Computed values

- HfNbO4 (hafnium niobium oxide) (I-4m2), at p = 4 GPa: DFT-r2SCAN change in volume -2.316 %
- Al3As5BGa (R3m), -2.25% biaxial strain parallel to (0001), zero out-of-plane strain: DFT-HSE06 calculated smallest direct gap 1.054 eV, energy relative to the unstrained cell 13.58 meV/atom, mean in-plane stress, positive in tension -4.800 GPa
- SrCaMgBiSb (Cmc21): DFT-PBEsol calculated band gap 0.16 eV
- phi-AgIn2 (I4/mcm), under biaxial strain of -3% in the (110) plane: TM volume 21.1 Å³ per atom; vs measured: unstrained AgIn2 (I4/mcm): volume 22.17 Å³/atom (diffraction)
- HfSc2B6 (hafnium scandium boride) (P6/mmm): HSE12 density of states within about 0.2 eV of the Fermi level 0.162 states/eV per atom, shear modulus (Hill average) 236.8 GPa, Young's modulus (Hill average) 525.1 GPa, elastic constant C11 575.7 GPa, elastic constant C12 52.57 GPa, elastic constant C13 81.79 GPa
- MgGa2SnAs4 (I-42m): DFT-r2SCAN (remark: without LO-TO splitting) highest zone-center phonon 324 cm⁻¹
- AgYGaSn intermetallic (Pmmm): DFT-HSE06 density of states within about 0.2 eV of the Fermi level 0.308 states/eV per atom, mean Fermi velocity 8.803 10⁵ m/s
- ScC3O6H3 (R3m): MACE-MPA-0 (machine-learned potential) bulk modulus 63 GPa
- Rb3CuI2 (Immm), +1.5% biaxial strain in the (001) plane: MACE-MPA-0 (machine-learned potential) volume 49.6 Å³ per atom
- ScIn2N3 (scandium indium nitride) (Cmc21): DFT-PBEsol volume 15.0 Å³ per atom
- HfRh4Zn2Ga (P4/mmm): DFT-PBEsol phonon-limited resistivity at 300 K 8.1 μΩ cm
- Mg2SO (Cmmm), +5.4% shear strain between [010] and [100]: DFT-PBEsol energy relative to the unstrained cell 1.870 meV/atom, shear stress 0.650 GPa